Calculated properties

* intermetallic UPt2Sn [P63/mmc], +2.4% biaxial strain in the (0001) plane: DFT-HSE06 net magnetization 0.6 μ_B/atom
* gray arsenic, +2% uniaxial strain along [1-100], other dimensions held: PET-OMAD-S+D3(BJ) (machine-learned potential) (remark: doubtful: it relaxed to a cell whose proportions differ from the given one's by over 8%; without LO-TO splitting) top zone-centre optical mode 227 cm-1; vs experiment: As (R-3m): highest zone-centre phonon = 256 cm⁻¹ (at room temperature, by Raman spectroscopy, on a single crystal)
* intermetallic FeSnPb [Ima2]: DFT-r2SCAN density of states within about 0.2 eV of the Fermi energy 0.525 states/eV per atom, DOS spin polarization near E_F -18.27 %, maximum site-projected spin moment 2.521 μB
* gold copper fluoride AuCuF6 [R-3]: SevenNet-l3i5 (machine-learned potential) atomic volume 14 Å³/atom
* intermetallic MoMn3 [Cmcm]: MACE-MPA-0 (machine-learned potential) Voigt–Reuss–Hill shear modulus 65.94 GPa, Hill Young's modulus E_H 168.4 GPa, Hill-averaged Poisson ratio 0.277, longitudinal wave speed c_L in a polycrystal 4.953 km s⁻¹, transverse acoustic velocity v_T in polycrystalline form 2.750 km s⁻¹, θ_D from elastic constants 393.8 K
* lutetium silver oxide LuAg7O12 [Im-3]: DFT-r2SCAN density of states within about 0.4 eV of the Fermi energy 0.327 states/eV per atom
* BaAu3Ni2 [P6/mmm]: r²SCAN+rVV10 atomic volume 19 Å³/atom
* ZnPtAg3 [Cm]: DFT-r2SCAN enthalpy of formation -0.1 eV per atom